Calculated properties

We ran PET-MAD-S 1.6 (machine-learned potential) on MgGeN2 in R3m and found that its bulk modulus K is 136 GPa.
We ran DFT-r2SCAN on Y4InAl in P-6m2 and found that its density of states within about 0.2 eV of the Fermi energy is 1.233 states/eV per atom.
When Sr2HfS4 in Pbam (+1% uniaxial deformation along [010]) is calculated with MGGAC, the calculated minimum direct band gap is 2.209 eV.
We ran DFT-PBEsol on LuNi4Au in F-43m (on the lattice of HfNi4Au) and found that its density of states within about 0.2 eV of the Fermi energy is 1.013 states/eV per atom.
We ran DFT-PBEsol on BaGaAlTe4 in P4/nbm and found that its electron effective mass m* is 0.24 m_e.
When wurtz-stannite Ag2CdSiS4 (+0.8% isotropic strain within the (010) plane) is calculated with DFT-HSE06, the calculated E_gap is 2.19 eV. As measured, unstrained Ag2CdSiS4 (Pmn21) has a band gap of 2.56 eV (powder, diffuse reflectance).
When Au3SbSe4 in P-43m is calculated with DFT-r2SCAN, the ΔEf is 0.15 eV atom⁻¹.
We ran DFT-HSE06 on W2IrRh in Pmm2 and found that its polycrystalline shear wave velocity is 3.051 km s⁻¹ and its elastic-constant Debye temperature TD is 414.6 K.